tetragonal Rb2NaTcO4 (space group I-4) by PBEsol (remark: without LO-TO splitting) => top optical phonon 797 cm-1
tetragonal BaLi2Se2 (space group I4/mmm) by r2SCAN (remark: without LO-TO splitting) => top optical phonon 391 cm-1
YScIn2N4 (space group P2/m) by PBEsol (remark: without LO-TO splitting) => top optical phonon 593 cm-1
trigonal Cs2AgRhH6 (space group P-3m1) by r2SCAN (remark: without LO-TO splitting) => top optical phonon 1825 cm-1
hexagonal CePdSb (space group P63/mmc) by r2SCAN (remark: without LO-TO splitting) => top optical phonon 188 cm-1
Zn2SiO4 phase III, (010)-plane biaxial strain: -0.5% by r2SCAN (remark: without LO-TO splitting) => top optical phonon 1028 cm-1
tetragonal MgPt6Ga (space group P4/mmm) by MACE-MPA-0 (machine-learned potential) (remark: without LO-TO splitting) => top optical phonon 264 cm-1
tetragonal Ti3RuCN3 (space group P4mm) by PET-MAD-S 1.6 (machine-learned potential) (remark: without LO-TO splitting) => top optical phonon 681 cm-1
cubic Cs2NaZnF6 (space group Fm-3m), under 16 GPa by vdW-DF-C09 (remark: without LO-TO splitting) => top optical phonon 515 cm-1
Sn4SiGe3 (space group Cm), +1% uniaxial strain along [001], other dimensions held by PBEsol (remark: without LO-TO splitting) => top optical phonon 347 cm-1
hexagonal NiSn (space group P63/mmc), at the lattice parameters of IrSn by PET-OMat-S (machine-learned potential) (remark: without LO-TO splitting) => top optical phonon 154 cm-1
rhombohedral S (space group R-3), at 2 GPa by LDA (remark: without LO-TO splitting) => top optical phonon 438 cm-1; vs measured: S (R-3) at ambient pressure: highest zone-centre phonon 471 cm⁻¹ (183 K, Raman)
3R-MoS2 (space group R3m), -1.5% uniaxial strain along [11-20] by GFN1-xTB (tight binding) (remark: doubtful: it relaxed to a cell whose proportions differ from the given one's by over 8%; without LO-TO splitting) => top optical phonon 406 cm-1; vs measured: unstrained MoS2 (P63/mmc): highest zone-centre phonon 470 cm⁻¹ (300 K, infrared reflectivity)
MgScCu2 (space group P4/mmm) by PBEsol (remark: without LO-TO splitting) => top optical phonon 267 cm-1
tetragonal ZnTiGa2 (space group P4/mmm), at the lattice parameters of MgTiGa2 by PBEsol (remark: without LO-TO splitting) => top optical phonon 237 cm-1
orthorhombic Ag3PS4 (space group Pmn21), (100)-plane biaxial strain: -1% by PBEsol (remark: without LO-TO splitting) => top optical phonon 524 cm-1